DFT results

With GGA-PBE, we obtain for Y9Sc2InN12 (C2/m, no. 12) an a of 5.924 Å, a cell parameter along the b axis of 10.26 Å and a lattice parameter c of 11.28 Å.

With rev-vdW-DF2, we obtain for a 2D slab of Ge2Si (I4/mmm, no. 139) (4L) an average nearest-neighbor distance of 2.711 Å, a height difference Δz between the highest and lowest atoms of 18.83 Å and a mean interlayer distance of 5.311 Å.

Calculations on A-type scandium sesquioxide (0001) (film thickness 5.5 Å) with GGA-PBE yield a calculated lowest direct bandgap of 3.934 eV. In experiments on bulk Sc2O3 (Ia-3), the band gap is 5.9 eV (single crystal).

With PET-OMAD-S (machine-learned potential), we obtain for Bi3SbSe3Te3 (Cm, no. 8) a lowest q = 0 optical phonon frequency ν_opt (minus sign if imaginary) of 33.24 cm⁻¹.

Calculations on the Cd_{Al} defect (site 2 of 2) in ordered In0.25Al0.75As (I4/mmm, no. 139) (1 out of 12) with PBE+D3(BJ) yield a density of states within about 0.4 eV of the Fermi energy of 0.421 states/eV per atom.

Calculations on the Mg_{Li} defect in LiC6 (P6/mmm, no. 191) (doped at 1 in 6, biaxially strained by -3% in the (0001) plane) with GGA-PBE (remark: doubtful: it includes the strain energy of another functional's geometry) yield a ΔE_sub of 2.34 eV.

Calculations on a neutral Li-on-In antisite (next to 4 Ag, 3 In and 7 Li) in Li2AgIn2 (R3m) (35-atom cell) with r²SCAN yield a density of states within about 0.4 eV of the Fermi energy of 0.222 states/eV per atom.

With HSEsol, we obtain for In2GaN3 (100) (I-4m2, no. 119) (film thickness 6.9 Å) a calculated electronic band gap of 1.42 eV.

Calculations on the Ag_{Cu} defect in L10 AuCu (P4/mmm, no. 123) (25% Ag doping) with GGA-PBEsol (remark: doubtful) yield an a of 2.801 Å.

With GGA-PBE, we obtain for CuAu-ordered InGaP2 (P-4m2) an a of 4.041 Å and a lattice parameter c of 5.766 Å.

With GGA-PBE, we obtain for Na4Li2MnBrCl7 (Pmm2, no. 25) (dopants close together) a closest separation of the Br atom pair of 3.969 Å.

With RPBE, we obtain for the Au_{Ni} defect in NiAs-type nickel sulphide (5.56% Au doping) a density of states within about 0.4 eV of the Fermi energy of 0.813 states/eV per atom.

With GGA-PBEsol, we obtain for CsKAgBiI5Br (Imm2) (remark: doubtful: the cell and its end members may not have kept one structure) a formation energy referenced to the F-43m phases of CsKAgBiBr6 and CsKAgBiI6 of 3.392 meV atom⁻¹.

With AM05, we obtain for Sc2GeSiO7 (Cm, no. 8) a calculated largest gap near E_F of 4.406 eV and a calculated energy gap between occupied and unoccupied states of 4.406 eV.

Calculations on the (001) surface of CoPdSi2 (P21) (9.3 Å film) with GGA-PBE yield an average nearest-neighbor distance of 2.348 Å, a separation of the film's two opposite outermost atomic planes of 8.184 Å and a minimum interatomic distance of 2.278 Å.

Calculations on a neutral O vacancy (site 2 of 3) in PbRe2O6 (R-3m) (27-atom cell) with GGA-PBE yield a density of states within about 0.4 eV of the Fermi energy of 0.460 states/eV per atom.

With MACE-MPA-0 (machine-learned potential), we obtain for Zn15P2S13 (P1, no. 1) (distant pair) an E_int of the pair (< 0 for attraction) of 0.045 eV.

With GGA-PBEsol, we obtain for the C_{N} defect (next to 2 Ti and 4 Zr) in Zr4Ti4N5 (P-4m2, no. 115) (20% C doping) a density of states within about 0.4 eV of the Fermi energy of 0.567 states/eV per atom.

With HSE06@PBE, we obtain for ordered Ge0.2Si0.8 (001) (C2/m, no. 12) (H-capped slab of thickness 8.3 Å) a calculated electronic band gap of 2.18 eV. Measurements on Ge0.2Si0.8 (alloy, amorphous) find an optical gap of 1.62 eV (film, hydrogenated (a-Si1-xGex:H), glow discharge).

Calculations on the Ni_{Mo}^{0} defect in MoNiP2 (P-3m1, no. 164) (36-atom supercell, +0.8% in-plane biaxial strain, (0001)-oriented in the ordered crystal's frame, pure-element reservoirs) with GGA-PBEsol yield a formation energy E_f of 1.22 eV.

With MACE-MPA-0 (machine-learned potential), we obtain for the Al_{Ca} defect in CaMgF4 (I41md, no. 109) (1 out of 4) a ΔE_sub of 2.59 eV.

Calculations on LaLuO3 (P21/m) with HSE06@PBE yield a calculated electronic band gap of 5.87 eV. In the lab, LaLuO3 (Pnma) shows an optical gap of 5.6 eV (at an unstated temperature, on a single crystal).

With GGA-PBEsol, we obtain for the (001) surface of NbO2 (C2/m) (18.9 Å film) an average nearest-neighbor distance of 1.924 Å, a separation of the film's two opposite outermost atomic planes of 17.03 Å and a minimum interatomic distance of 1.774 Å.

With r2SCAN+D3(BJ), we obtain for HfPt2S6 (P-31m) a direction-averaged hole mass m_h (harmonic mean) of 0.705 m_e.